DFT results

We ran PBEsol on the (010) surface of PtPdGeSi [P21/m] (5.4 Å film) and found that its surface energy is 1.50 J/m2.
We ran PBEsol on TaWMo₂ [Fm-3m] and found that its volume is 15.9 Å³/atom.
When the (11-20) surface of MgCdAsCl [P3m1] (4.4 Å film) is calculated with HSE06, the calculated band gap is 2.14 eV.
When lonsdaleite-type Sn(10-10) (H-terminated 4.0 Å slab) is calculated with PBEsol, the electron affinity is 3.64 eV.
When Mo₂S₃Se [P2₁/m] is calculated with PET-MAD-S 1.6+D3(BJ) (machine-learned potential), the energy of formation is -0.99 eV/atom.
We ran HSE03 on YSc₂N₃(010) [Immm] (9.3 Å thin film) and found that its calculated band gap is 0.89 eV.
When rock-salt LuSe(110) (9.8 Å thin film) is calculated with PBE (remark: doubtful: it includes the strain energy of another functional's geometry), the surface energy is 0.76 J/m2.
We ran PBEsol on neutral V_Si in beta-Si₃N₄ (28 atoms per supercell) and found that its mean outward shift of the defect site's first shell of neighbours is 0.104 Å and its largest shift of a host atom is 0.156 Å.
We ran TPSS on the (10-10) surface of Mg2ZnO3 [P-3m1] (10.4 Å film) and found that its ionization energy is 3.87 eV.
We ran PBE on rutile-type RuO₂ and found that its density of states within about 0.4 eV of the Fermi level is 0.648 states/eV per atom.
We ran r²SCAN on K₂ICl [P4/mmm] and found that its energy of mixing from KI and KCl in the Fm-3m structure is 56.01 meV/atom.
We ran PBE+D3(BJ) on Bi₃AsSe₆ [Cm] and found that its mean spacing of the layers is 9.405 Å.
We ran PBEsol on Sn_Nb in Nb₂O₅ [Pbam] (1 out of 8) (remark: doubtful: the cell isn't fully relaxed) and found that its substitution energy is 6.11 eV.
We ran LDA on TiAsTe [Immm] (remark: doubtful) and found that its density of states within about 0.2 eV of the Fermi level is 0.147 states/eV per atom.
When PbGeCTe [P3m1] is calculated with PET-OMat-S (machine-learned potential) (remark: doubtful: it includes the strain energy of another functional's geometry), the energy of formation is 0.35 eV/atom.
We ran LDA on Sc substituting for Al (site 1 of 2) in AlBN2 [P3m1] (under -2% of biaxial strain in the (0001) plane (on the ordered crystal's own axes), 1 in 8) and found that its calculated widest gap near the Fermi level is 2.783 eV and its calculated gap between filled and empty levels is 2.783 eV.
We ran r²SCAN on In₃As₂Sb [P1] and found that its lattice constant a is 4.434 Å, its lattice constant b is 7.671 Å and its lattice constant c is 11.70 Å.
We ran PBE on CoFe(11-20) [P-6m2] (8.7 Å thin film) and found that its net moment is 2.24 μB/atom.
When neutral V_Ru in SrRuO₃ [Cmcm] (30 atoms per supercell) is calculated with rSCAN, the density of states within about 0.4 eV of the Fermi level is 0.641 states/eV per atom.
We ran PBE on a (100) thin film of GaAlO₃ (roughly 12 angstroms thick, using the ordered phase's crystallographic axes) and found that its lattice constant a is 2.992 Å, its lattice constant b is 5.785 Å, its mean distance to the nearest neighbour is 1.862 Å and its height between the outermost atoms is 9.952 Å.
When CuSn₄AuBi₄ [C2] is calculated with PBE, the bulk modulus is 50 GPa.
We ran SevenNet-0+D3(BJ) (machine-learned potential) on shcherbinaite (V₂O₅) and found that its volume is 13.2 Å³/atom. When it is measured, the volume is 12.80 Å³/atom (292 K, diffraction).
We ran PBE on Y₂LuScTa₄O₁₆ [C2] and found that its mean electron mass is 1.47 m_e.
We ran LDA on a sheet of CrPtSe4 and found that its largest spin moment on one atom is 2.572 μB.